(110)-oriented δ′-dititanium nitride surface, thickness t = 4.4 Å; GGA-PBEsol; electron work function 3.32 eV
Li3Al2GaO6 [P31m], (10-10) surface, 4.6 Å film; PW91; ionization potential (IP) 6.08 eV
NaLiHg [P-6m2]; GGA-PBEsol; density of states within about 0.4 eV of the Fermi energy 0.463 states/eV per atom
ThB₆ (thorium hexaboride) [Pm-3m]; GGA-PBEsol; density of states within about 0.4 eV of the Fermi energy 0.251 states/eV per atom
Ag₂PdSn [Pmmn]; PET-OMAD-S (machine-learned potential); ΔH_f -0.22 eV per atom
LaScYSbO₆ [R3]; SevenNet-0 (machine-learned potential); maximum phonon frequency at Γ (simulation cell) 552.9 cm^-1
In₃Al₃P₄As₂ [Cm]; mBJ; computed bandgap 2.20 eV
SnMgO₂ [Aem2], freestanding sheet, 2-layer; DFT-LDA (remark: doubtful: the cell isn't fully relaxed); CBM effective mass 0.56 mₑ
InSbSeTe₂ [R3m], freestanding sheet, 1L; PBE+D3(BJ) (remark: doubtful); ionization potential (IP) 5.34 eV
MgCd₂ZnS₄ [P3m1]; GGA-PBEsol; harmonic mean of the directional hole effective masses 0.476 mₑ; shear modulus (VRH average) 19.66 GPa; Young's modulus E in the Hill approximation 53.41 GPa; c11 88.76 GPa; c12 50.82 GPa
orthorhombic tridymite (silica) [C222₁], (110)-oriented surface, thickness t = 13.1 Å; r²SCAN+rVV10 (remark: doubtful: it includes the strain energy of another functional's geometry); surface energy 2.04 J/m2; vs measured: SiO2 (amorphous): mean surface energy = 0.27 J/m² (surface enthalpy)
NiB (nickel monoboride) [Pnma]; GGA-PBEsol; density of states within about 0.4 eV of the Fermi energy 0.407 states/eV per atom
In₃GaTe₂Se₂ [P3m1]; optB86b-vdW (remark: doubtful: it includes the strain energy of another functional's geometry); ΔH_f -0.37 eV per atom
α-Ga2O3 [R-3c]; GGA-PBE; shear modulus (VRH average) 86.72 GPa; Young's modulus E in the Hill approximation 227.2 GPa; c11 351.7 GPa; c12 161.1 GPa; c13 113.8 GPa; c33 323.5 GPa; vs measured: Ga2O3 (C2/m): shear modulus = 79.9 GPa (single crystal, resonant ultrasound spectroscopy); Ga2O3 (R-3c): Young's modulus = 283.4 GPa (film, (0001) face, nanoindentation)
TiGe₂ (titanium digermanide), (001)-cut slab, thickness ≈ 11 Å, Nb substituted for the outermost Ti; GGA-PBEsol; electron work function 4.25 eV
Hf₄CN₃ [Pm-3m], neutral Hf vacancy defect (VHf) (next to 2 C and 4 N), 32-atom host supercell, chemical potentials taken from the elemental phases; r²SCAN (remark: doubtful); energy of formation 3.45 eV